DFT results

HSE06 predicts that SnS2 (I4/mcm, No. 140) has a formation energy from the elements of -0.15 eV per atom. As measured, SnS2 (P-3m1) has a formation enthalpy of -154 kJ/mol, or -0.532 eV/atom (298 K). HSE06 predicts that Al7GaN4As4 (R3m, No. 160) (at the lattice parameters of GaAl7N4P4) has a calculated band-gap energy of 0.00 eV. HISS gives Pt2Nb (Immm, No. 71) (+3% uniaxial deformation along [010], cell otherwise fixed) a density of states within about 0.2 eV of the Fermi energy of 0.399 states/eV per atom, a ⟨v_F⟩ of 8.262 10⁵ m/s, a strain energy E_s of 17.23 meV atom⁻¹ and a uniaxial stress σ (positive in tension) of 11.61 GPa. PBEsol+U predicts that V2CuO6 (P-1, No. 2) has a largest atomic spin magnetic moment of 0.731 μB. Measurements on V2CuO6 (P-1) find an ordered moment of 0.7 μB (triclinic, for Cu, 0 K, powder neutron diffraction with NMR extrapolation). r²SCAN predicts that Si2CSn (Fmm2) (+1.5% biaxial strain in the (010) plane) has a strain energy E_s of 5.725 meV atom⁻¹ and a mean biaxial stress (tension positive) of 3.195 GPa. mBEEF predicts that Hf2Mg2GeO8 (C2, No. 5) has a calculated band-gap energy of 4.24 eV. MACE-MPA-0 (machine-learned potential) gives LiTaO3 (Pm-3m) an atomic volume of 12.4 Å³ per atom. Experiment gives LiTaO3 (R3c) a volume of 10.56 Å³/atom (diffraction). HSE06+D3(BJ) predicts that ZnSbSe2S (P-1) has a formation energy from the elements of -0.27 eV per atom. MS1 gives Zn2Cd2S3Se (P3m1, No. 156) an electron band mass of 0.16 m₀. MACE-MPA-0 (machine-learned potential) gives Hf2Mo (Cmcm) (+2% uniaxial strain along [010], other dimensions held) a minimum optical phonon frequency ω_min at the Γ point (imaginary modes negative) of 71.58 cm^-1. r²SCAN predicts that SnHf2SiO8 (C2/m) (on the lattice of SnGe2SiO8) has a calculated band-gap energy of 3.40 eV. MACE-MPA-0 (machine-learned potential) gives KNaCdO2 (C2/m) a formation energy from the elements of -1.27 eV per atom. r2SCAN+D3(BJ)-ATM predicts that ScLa2SbTe6 (Cm, No. 8) has an electron band mass of 0.72 m₀. MACE-MPA-0 (machine-learned potential) gives GaIn2La3 (P-3m1, No. 164) a B_0 of 48 GPa. RS-DDH predicts that TaIrGe (F-43m) has a calculated band-gap energy of 1.27 eV. As measured, it has a band gap of 1.64 eV (cubic half-Heusler (LiAlSi-type), ceramic, 300 K, UV-vis diffuse reflectance). r²SCAN gives SnCuHf (F-43m, No. 216) (at the lattice parameters of HfIrSn) an EPC constant λ of 0.498 and an average distance an electron travels between collisions at 300 K of 4.170 nm.